HSE gives Ba2ZnN2 (I4/mmm) a theoretical smallest direct band-gap energy E_g,dir of 1.34 eV.
Experimentally, BiNbO4 (phase not stated) has a band gap of 2.6 eV. Experimentally, BiNbO4 (P-1) has an optical gap of 3.36 eV (at an unstated temperature, by diffuse reflectance, on a polycrystal). HSE gives orthorhombic BiNbO4 (Pbcn) a theoretical smallest direct band-gap energy E_g,dir of 3.68 eV and a theoretical E_g (with SOC) of 3.18 eV.
HSE gives orthorhombic Se4SnZr (Imm2) a theoretical smallest direct band-gap energy E_g,dir of 1.21 eV.
r2SCAN0 predicts that monoclinic AlCs3O3 (P21/c) has a theoretical smallest direct band-gap energy E_g,dir of 4.86 eV, a density of 4.82 g/cm³ and a formation energy with respect to competing phases of -10 meV atom⁻¹.
r2SCAN+U+rVV10 gives cubic Br6Cs2KMo (Fm-3m) a theoretical smallest direct band-gap energy E_g,dir of 3.30 eV and a theoretical E_g (with SOC) of 3.28 eV.
HSE gives hexagonal K2O3Pb (P63/mcm) a theoretical smallest direct band-gap energy E_g,dir of 2.52 eV and a theoretical E_g (with SOC) of 2.42 eV.
HSE gives monoclinic CdCu2SeSnTe3 (Cm) a theoretical smallest direct band-gap energy E_g,dir of 0.65 eV and a theoretical E_g (with SOC) of 0.49 eV.
HSE predicts that tetragonal AgAlTe4Zn2 (I-42m) has a theoretical smallest direct band-gap energy E_g,dir of 2.08 eV.
HSE gives hexagonal AgPSr (P63/mmc) a theoretical smallest direct band-gap energy E_g,dir of 0.89 eV.
HSE gives BeGaAlTe4 (I-4) a theoretical smallest direct band-gap energy E_g,dir of 2.43 eV, a theoretical E_g (with SOC) of 1.45 eV, a density of 5.06 g/cm³ and a formation energy with respect to competing phases of 5 meV atom⁻¹.
In experiments on OSr (phase not stated), the smallest direct gap is 5.79 eV (2 K, at X). r²SCAN predicts that CsCl-type OSr has a theoretical smallest direct band-gap energy E_g,dir of 3.36 eV.
HSE gives trigonal Li2N2Zr (P-3m1) a theoretical smallest direct band-gap energy E_g,dir of 3.52 eV.